formula & system & method & remark & top zone-centre optical mode [cm-1] & lab value \\
\hline
lonsdaleite Ge & at 3 GPa & PET-OMAD-S (machine-learned potential) & without LO-TO splitting & 297 & Ge (4-layer polytype, P63/mmc) at ambient pressure: highest zone-centre phonon 299 cm⁻¹ (powder, Raman) \\